- ZrSnS2Se2 [P3m1, #156], [1-100] axis strained by +2%, remaining dimensions unchanged: LDA (remark: doubtful: the gap is so narrow that the bands may be inverted) electron effective mass m* 0.40 m_e
- Sm2FeB4 [Ibam]: PBE volume 15.9 A^3/atom
- MgVAsO6 [Cm, #8], uniaxially strained by +0.75% along [001]: PBEsol (remark: doubtful) hole conductivity effective mass (directional harmonic mean) 5.160 m_e
- rocksalt BaSe: GW (G0W0 from LDA) calculated electronic band gap 2.97 eV [measured: band gap = 3.42 eV (NaCl type, single crystal, 2 K, indirect, X conduction band to Γ valence band)]
- Mg2Cd2S3Se [Cmmm], -2% biaxial strain in the (010) plane: PET-OMAD-S (machine-learned potential) E(ε) − E(0) 7.852 meV per atom, average in-plane stress (σ_xx + σ_yy)/2 (tensile > 0) -3.420 GPa
- Mg4S3Te [Pm]: PW91 electron effective mass m* 0.23 m_e
- B2NP [P-6m2]: LDA (remark: without LO-TO splitting) top zone-centre optical mode 1376 cm^-1
- cubic SrRuO3 [Pm-3m, #221]: PBE volume 12.5 A^3/atom [measured: SrRuO3 (Pnma): volume = 12.08 Å³/atom (diffraction)]
- CaIn2 [P6_3/mmc, #194]: rSCAN volume 27.1 A^3/atom
- RuFeS4 [P2/m, #10], (010)-plane biaxial strain: +1.5%, cell clamped out of plane: PBEsol (remark: doubtful) ε_∞ (isotropic average) 20.19, isotropically averaged refractive index n(λ → ∞) 4.494
- zincblende ZnS [F-43m, #216], uniaxially strained by +0.75% along [111]: MS2 volume 19.7 A^3/atom [measured: unstrained ZnS (F-43m): volume = 19.09 Å³/atom (diffraction)]
- MnBr2, sheet, +1.5% biaxial strain in its plane: MACE-MPA-0 (machine-learned potential) (remark: without LO-TO splitting) top zone-centre optical mode 208 cm^-1